First-principles data

cubic CaAu2In in Fm-3m by AM05 -> V/N 21 Å3/atom
trigonal PbZnSeTe in P3m1 by DFT-LDA -> V/N 30 Å3/atom
triclinic Si2GeN4 in P1 by GGA-PBEsol -> V/N 11 Å3/atom
trigonal ordered HgS0.5Se0.25Te0.25 in P3m1 by GGA-PBEsol (remark: doubtful) -> V/N 29 Å3/atom
orthorhombic TaW in Cmme, +1% biaxial strain in the (100) plane by EAM (force field) -> V/N 17 Å3/atom
rhombohedral Nb5C2N3 in R-3m by GGA-PBEsol -> V/N 11 Å3/atom
monoclinic Ge2BiSb3Te8 in Cm by DFT-LDA -> V/N 29 Å3/atom
cubic NiCu in Pm-3m by MEAM (force field) -> V/N 11 Å3/atom
orthorhombic lead(II) fluoride, -0.5% biaxial strain in the (010) plane by SevenNet-0 (machine-learned potential) -> V/N 17 Å3/atom; vs expt.: unstrained PbF2 (Pnma): volume = 15.91 Å³/atom (diffraction)
WMoIrCoCu4 in Amm2, -1% biaxial strain in the (001) plane by GGA-PBEsol -> V/N 13 Å3/atom
orthorhombic K2PtSeS in Pmmm by GGA-PBE -> V/N 27 Å3/atom
hexagonal tungsten triselenide in P6/mmm by GGA-PBEsol -> V/N 32 Å3/atom